According to PET-OMat-S (machine-learned potential), tetragonal CoRuTaTi in P4mm, tetragonal has a formation energy from the elements of -0.40 eV/atom.

According to LDA, HfTiW2O10 in Pmm2 (remark: doubtful: it includes the strain energy of another functional's geometry) has a formation energy from the elements of -2.86 eV/atom.

According to PBE, Au4AgPdSn6 in P3m1 (remark: doubtful: it includes the strain energy of another functional's geometry) has a formation energy from the elements of -0.14 eV/atom.

According to PBEsol, tetragonal GaBAs2 in P-4m2, tetragonal has a formation energy from the elements of 0.01 eV/atom.

According to WC, a sheet of TiSn2S6 (remark: doubtful: it includes the strain energy of another functional's geometry) has a formation energy from the elements of -0.67 eV/atom.

At the LAK level, K2AuPCl6 in Fm-3m (remark: doubtful: it includes the strain energy of another functional's geometry) shows a formation energy from the elements of -1.18 eV/atom.

At the SevenNet-l3i5 (machine-learned potential) level, HfMoSi2 in Pmm2 (remark: doubtful: it relaxed to a cell whose proportions differ from the given one's by over 8%) shows a formation energy from the elements of -0.46 eV/atom.

At the PBE+U level, filled skutterudite Ru4EuP12 shows a formation energy from the elements of -0.63 eV/atom.

According to r²SCAN, hexagonal titanium monoaluminide (TiAl) in P-6m2, hexagonal has a formation energy from the elements of -0.27 eV/atom. Experiment gives TiAl (P4/mmm) a formation enthalpy of -75 kJ/mol (298 K).

At the SevenNet-0 (machine-learned potential) level, IrCoNi2Si4 in Pm shows a formation energy from the elements of -0.58 eV/atom.

At the AM05 level, orthorhombic Zn2CdTe3 in C222, orthorhombic (remark: doubtful: it includes the strain energy of another functional's geometry) shows a formation energy from the elements of -0.28 eV/atom.

According to PBEsol, orthorhombic CdSi4 in Fmmm, orthorhombic has a formation energy from the elements of 0.29 eV/atom.

At the PBE level, tetragonal ordered Hf0.5Zr0.5O2 in P-4m2, tetragonal shows a formation energy from the elements of -3.39 eV/atom.

At the PET-OMat-S (machine-learned potential) level, HgCd2Te3 in P3m1 shows a formation energy from the elements of -0.36 eV/atom.

According to PBE, Li2SeO in P63mc (remark: doubtful: it includes the strain energy of another functional's geometry) has a formation energy from the elements of -0.98 eV/atom.

According to PBEsol, orthorhombic Hf3SrBa2O9 in Pmm2, orthorhombic (remark: doubtful) has a formation energy from the elements of -3.41 eV/atom.

At the MACE-MPA-0 (machine-learned potential) level, trigonal Al2GaInP4 in P3m1, trigonal (P3m1 chemical order, 30% hetero-pairs) shows a formation energy from the elements of -0.45 eV/atom.

At the PBE level, Ag2ZnGeH8 in P3m1 shows a formation energy from the elements of 0.40 eV/atom.

According to SevenNet-l3i5 (machine-learned potential), trigonal InPN2 in P3m1, trigonal (remark: doubtful: it relaxed to a cell whose proportions differ from the given one's by over 8%) has a formation energy from the elements of 0.46 eV/atom.

At the PBEsol level, orthorhombic Ga2In3P3As2 in Imm2, orthorhombic (remark: doubtful: it includes the strain energy of another functional's geometry) shows a formation energy from the elements of -0.23 eV/atom.

According to PBEsol, monoclinic Mo3ZrN4 in C2/m, monoclinic has a formation energy from the elements of -0.71 eV/atom.

According to r²SCAN, tetragonal Ni3PtFe4 in P4/mmm, tetragonal (remark: doubtful: it includes the strain energy of another functional's geometry) has a formation energy from the elements of -0.16 eV/atom.

According to PET-OMat-S (machine-learned potential), MgPbSe2 in P3m1 has a formation energy from the elements of -0.78 eV/atom.

At the PBE level, rhombohedral silver chromium disulfide (AgCrS2) in R3m, rhombohedral shows a formation energy from the elements of -0.47 eV/atom.

According to SevenNet-l3i5 (machine-learned potential), MgZn2O3 in P3m1 (P3m1 order with 33% unlike pairs) has a formation energy from the elements of -1.84 eV/atom.

At the LDA level, trigonal Al4TeSe2S in P3m1, trigonal shows a formation energy from the elements of -0.65 eV/atom.

At the r²SCAN level, trigonal Pb4SnC3Ge2 in P3m1, trigonal (remark: doubtful: it includes the strain energy of another functional's geometry) shows a formation energy from the elements of 1.03 eV/atom.

At the LDA level, tetragonal Au2Sc in I4/mmm, tetragonal shows a formation energy from the elements of -0.86 eV/atom. As measured, it has a formation enthalpy of -0.8644 eV/atom (high-temperature direct synthesis calorimetry).

At the PBE level, tetragonal Ba5Ge3H in I4/mcm, tetragonal shows a formation energy from the elements of -0.53 eV/atom.

According to SevenNet-l3i5 (machine-learned potential), KPbCl3 in Pm-3m has a formation energy from the elements of -1.47 eV/atom.

At the LDA level, Sb2GaAs3 in I-4m2 shows a formation energy from the elements of 0.17 eV/atom.

According to PET-OMAD-S (machine-learned potential), monoclinic Sc3BAlN5 in Cm, monoclinic has a formation energy from the elements of -1.43 eV/atom.